When NiRu₂ [Immm] is calculated with PET-OMat-S (machine-learned potential), the cell volume per atom is 12.8 Å3/atom. When WVO₄ [P2₁/c] is calculated with PET-OMat-S (machine-learned potential), the cell volume per atom is 11.5 Å3/atom. When ZrTi₂VSi₄ [Pmm2] is calculated with DFT (PBEsol), the cell volume per atom is 15.0 Å3/atom. When La2PdNiGa4 [Amm2] (-1% uniaxial strain along [010]) is calculated with revPBE, the cell volume per atom is 21.4 Å3/atom. When alpha-Sn [Fd3̄m] is calculated with DFT-LDA, the cell volume per atom is 33.0 Å3/atom. Experimentally, Sn (Fd-3m) has a volume of 34.19 Å³/atom (diffraction). When CsKAgBiBr₆ [F4̄3m] (+2.25% (110) biaxial strain) is calculated with PET-MAD-S 1.6 (machine-learned potential), the cell volume per atom is 36.7 Å3/atom. We ran DFT (PBEsol) on cuprite-type Ag2O [Pn-3m] and found that its cell volume per atom is 17.3 Å3/atom. In the lab, it shows a volume of 17.50 Å³/atom (diffraction). We ran rev-vdW-DF2 on AlBNP [P3m1] and found that its cell volume per atom is 12.2 Å3/atom. When monoclinic HfO₂ [P2₁/c] is calculated with DFT (r2SCAN), the cell volume per atom is 11.5 Å3/atom. In experiments on HfO2 (P21/c), the volume is 11.53 Å³/atom (diffraction). When ordered MgSn₀.₂₅Ge₀.₂₅Si₀.₅N₂ [P1] is calculated with PET-OMat-S (machine-learned potential), the cell volume per atom is 12.0 Å3/atom. When Sr₂TiSnO₆ [P4/mmm] (P4/mmm configuration, 33% heteroatomic pairs) is calculated with DFT (PBEsol), the cell volume per atom is 12.6 Å3/atom. We ran DFT (PBEsol) on BaPbSn2O6 [P4/mmm] and found that its cell volume per atom is 13.7 Å3/atom. When rutile GeO2 [P42/mnm] is calculated with DFT (r2SCAN), the cell volume per atom is 9.3 Å3/atom. Experimentally, GeO2 (P42/mnm) has a volume of 9.20 Å³/atom (diffraction). When CrNiAs₂Se₆ [C2] (P = 2 GPa) is calculated with rev-vdW-DF2, the cell volume per atom is 20.9 Å3/atom. When Sr₂GaAl₂Ge [Pmm2] (+1.5% (100) biaxial strain) is calculated with DFT (PBEsol), the cell volume per atom is 26.2 Å3/atom. When Ga₃SbAs₂ [I4̄m2] is calculated with DFT (PBEsol), the cell volume per atom is 24.6 Å3/atom. When ordered CoGe₀.₂₅Si₀.₇₅ [R3] is calculated with DFT (PBEsol), the cell volume per atom is 10.9 Å3/atom. When AgCuAl [C2/m] (+3% biaxial strain in the (001) plane) is calculated with DFT (r2SCAN), the cell volume per atom is 14.5 Å3/atom. When TaNiAl2 [I4/mmm] (at 6 GPa) is calculated with optB88-vdW, the cell volume per atom is 14.4 Å3/atom. When Pd₂AuAg [C2/m] is calculated with DFT (PBE), the cell volume per atom is 16.5 Å3/atom. When Pb2HfTiO6 [R3m] (+0.5% biaxial strain in the (11-20) plane) is calculated with PET-OMat-S (machine-learned potential), the cell volume per atom is 13.7 Å3/atom. When ScVSe₂Te₂ [P6̄m2] is calculated with PBE+D3(BJ), the cell volume per atom is 23.6 Å3/atom. When ordered Ge₀.₁₂₅Si₀.₈₇₅ [Pm] (ε_[001] = -2.4%, uniaxial) is calculated with DFT (r2SCAN), the cell volume per atom is 20.1 Å3/atom. When CrNbN₂ [P4/mmm] is calculated with DFT (PBEsol), the cell volume per atom is 9.7 Å3/atom.